Calculated properties

With PBEsol, we obtain for CrB-type vanadium monoboride a ρ(300 K) of 9.1 μΩ·cm. Experiment gives it a resistivity of 35 μΩ cm (293 K).
Calculations on K₄Mg₄Sb₃P (I4mm, #107) with PBEsol (remark: doubtful) yield a low-frequency dielectric constant of 13.0.
Calculations on Ge₂SiC (P4̄m2, #115) with PBEsol yield a bulk modulus B of 111 GPa.
Calculations on SrCaGa₈ (Cmmm, #65) with PBEsol yield a bulk modulus B of 59 GPa.
Calculations on PtAg₂ (P3̄m1, #164) (in the PtCu₂ lattice) with PBEsol yield a ρ(300 K) of 1.3 μΩ·cm.
With r2SCAN+D3(BJ), we obtain for Pd₂CuIn (P6̄m2, #187) an electronic DOS in a window of about ±0.2 eV centered on the Fermi energy of 0.369 states/eV per atom and an average vF of 7.045 10⁵ m/s.
With PBEsol, we obtain for L12 TiPd₃ (-0.8% axial strain in the [001] direction) a ρ(300 K) of 11.6 μΩ·cm.
With PBEsol, we obtain for CdHgS₂ (P4̄m2, #115) (remark: doubtful) a mean phonon thermal conductivity κph at a temperature of 300 K of 2.050 W m⁻¹ K⁻¹, a κph(300 K) perpendicular to the c axis of 2.320 W m⁻¹ K⁻¹, a c-axis κ_lat at 300 K of 1.510 W m⁻¹ K⁻¹ and an average κL at 300 K (isotopically pure) of 2.072 W m⁻¹ K⁻¹.
With PBEsol, we obtain for sphalerite-type cadmium(II) selenide (under 2 GPa) a mean atomic volume of 27.1 A^3/atom. As measured, CdSe (P63mc) at ambient pressure has a volume of 28.05 Å³/atom (diffraction).
With PBEsol+D3(BJ), we obtain for Al₃NP₂ (P3m1, #156) a polycrystalline shear modulus in the Voigt-Reuss-Hill approximation of 48.86 GPa, a VRH Young's modulus of 126.8 GPa, a second-order elastic constant C11 of 168.5 GPa, a second-order elastic constant C12 of 65.35 GPa, a second-order elastic constant C13 of 60.80 GPa and a second-order elastic constant C33 of 237.3 GPa.
With PBEsol, we obtain for WMoGe₂Si₂ (P4/mmm, #123) (remark: without LO-TO splitting) a maximum zone-center phonon frequency (no LO-TO splitting) of 421 cm⁻¹.
Calculations on CsCl-type caesium bromide (under 4 GPa) with PBE yield a mean atomic volume of 34.6 A^3/atom.
With PET-OMAD-S (machine-learned potential), we obtain for IrRh₃ (Pm3̄m, #221) a S-wave velocity of the polycrystalline material of 3.585 km/s and a θD from the mean sound velocity of 494.9 K.
With LDA, we obtain for CuAu-ordered Ga2PAs (P-4m2) a calculated smallest valence-to-conduction band gap at the same k-point of 1.049 eV. Experimentally, GaP0.5As0.5 (alloy, F-43m) has a smallest direct gap of 2.04 eV (polycrystal, 1e+17 carriers per cm³, 300 K, electroreflectance).
With PBEsol, we obtain for fluorite-type PtSn₂ a unit cell dimension a of 6.458 Å, a calculated density of 10.67 g/cm^3 and an average nearest-neighbour interatomic distance of 2.796 Å. Experiment gives it a = 6.42 Å (cF12).
Calculations on fluorite-type cobalt disilicide with PET-OMat-S (machine-learned potential) yield a mean atomic volume of 12.8 A^3/atom. As measured, it has a volume of 12.87 Å³/atom (diffraction).
With GW (G0W0 from PBEsol), we obtain for parascandolaite (potassium trifluoromagnesate) (in the RbMgF₃ lattice) a calculated smallest valence-to-conduction band gap at the same k-point of 11.31 eV.
With LDA (VWN), we obtain for AgTiS2 (P-3m1) an electronic DOS in a window of about ±0.2 eV centered on the Fermi energy of 0.629 states/eV per atom and an average vF of 3.312 10⁵ m/s.
Calculations on wurtzite boron nitride with non-SCC DFTB (tight binding) yield a mean atomic volume of 6.4 A^3/atom. Measurements on BN (F-43m) find a volume of 5.91 Å³/atom (diffraction).
With PBEsol on HSE06 bands+SOC, we obtain for CuAu-ordered GaAlN₂ (under biaxial strain of +0.5% in the (001) plane) a 300 K electron mobility, perpendicular to the plane of strain of 901.5 cm² V⁻¹ s⁻¹, a hole mobility μh at 300 K (averaged over directions) of 54.77 cm² V⁻¹ s⁻¹, a hole mobility at 300 K averaged over directions in the strained plane of 57.48 cm² V⁻¹ s⁻¹ and a 300 K hole mobility in the direction normal to the strained plane of 49.35 cm² V⁻¹ s⁻¹. As measured, Al0.5Ga0.5N (alloy, P63mc) has an electron mobility of 33.6 cm²/(V s) (film, doped, 1.4e+18 carriers per cm³, 295 K, Hall mobility, van der Pauw Hall effect). As measured, Al0.5Ga0.5N (alloy, wurtzite, P63mc) has a hole mobility of 2.7 cm²/(V s) (film, 2.2e+17 carriers per cm³, p-type, Mg-doped, on AlN/sapphire template).
With PBEsol, we obtain for C15 HfZn2 (Fd-3m) (+0.8% biaxial strain in the (001) plane) a ρ(300 K) of 71.1 μΩ·cm.
Calculations on zinc blende ZnS (under biaxial strain of +1.5% in the (001) plane) with PBEsol yield a mean atomic volume of 19.5 A^3/atom. As measured, unstrained ZnS (F-43m) has a volume of 19.09 Å³/atom (diffraction).
With PBE+D3(BJ)+SOC, we obtain for rock-salt BaS (Fm-3m) (+1% biaxial strain in the (001) plane, other dimensions held) a calculated smallest valence-to-conduction band gap at the same k-point of 2.240 eV. As measured, unstrained BaS (NaCl structure, Fm-3m) has a smallest direct gap of 3.94 eV (2 K, at X).
Calculations on greenockite (cadmium monosulfide) with LDA yield a mean atomic volume of 24.4 A^3/atom. In the lab, CdS (P63mc) shows a volume of 25.12 Å³/atom (diffraction).
Calculations on Hf2TaC2N (P-3m1) with PBEsol yield a formation energy of -1.29 eV per atom.
With r2SCAN, we obtain for SrPbMo2O8 (I-4) (remark: doubtful: it includes the strain energy of another functional's geometry) a formation energy of -2.39 eV per atom.
Calculations on half-Heusler TiNiSb with AM05 yield a calculated E_gap of 0.00 eV.
Calculations on Cu₂Al₃ (P3̄m1, #164) (under biaxial strain of -2% in the (0001) plane) with EAM (force field) yield a strain-induced change in total energy of 13.49 meV per atom and a mean in-plane stress σ∥ (positive = tensile) of -7.759 GPa.
With r2SCAN, we obtain for ZrSi2-type hafnium disilicide an electronic DOS in a window of about ±0.2 eV centered on the Fermi energy of 0.212 states/eV per atom.
With PET-OMat-S (machine-learned potential), we obtain for Pd₂CuAu (P3m1, #156) (remark: without LO-TO splitting) a maximum zone-center phonon frequency (no LO-TO splitting) of 223 cm⁻¹.
With PBEsol, we obtain for TiWMoAl (F4̄3m, #216) a formation energy of -0.12 eV per atom.
Calculations on zinc-blende AlP (F-43m) with WC yield a calculated E_gap of 1.46 eV. In the lab, AlP (F-43m) shows a band gap of 2.52 eV (zincblende, 300 K, indirect).